{"compound": "VCl3 (vanadium(III) chloride)", "space_group": "R-3", "method": "r2SCAN+D3", "ΔH_f [eV/atom]": -1.7, "experiment": "formation enthalpy -137 kcal/mol, or -1.49 eV/atom (BiI3 type)"}
{"compound": "barium yttrium gallium telluride (Ba2YGaTe5)", "space_group": "Cmc21", "system": "structure relaxed with r2SCAN+rVV10", "method": "PBE0", "calculated electronic band gap [eV]": 1.7, "experiment": "band gap 1.08 eV (powder, diffuse reflectance)"}
{"compound": "lacunar spinel GaV4Se8", "space_group": "F-43m", "method": "RPBE", "spin magnetic moment of V [Bohr magnetons]": 1.21}
{"compound": "Be2(BO3)(OH)", "space_group": "Pbca", "method": "r2SCANh", "ΔH_f [eV/atom]": -2.6}
{"compound": "perite (PbBiO2Cl)", "method": "vdW-DF-cx", "ΔH_f [eV/atom]": -1.4}
{"compound": "full-Heusler Co2MnGe", "system": "at the r²SCAN equilibrium geometry", "method": "RPA", "E_coh [eV/atom]": 3.91}
{"compound": "RbTi2(PO4)3", "space_group": "R-3c", "method": "vdW-DF2", "ΔH_f [eV/atom]": -2.7}
{"compound": "rock-salt ThN", "space_group": "Fm-3m", "method": "LDA", "atomic volume [A^3/atom]": 17, "experiment": "volume 17.07 Å³/atom (diffraction)"}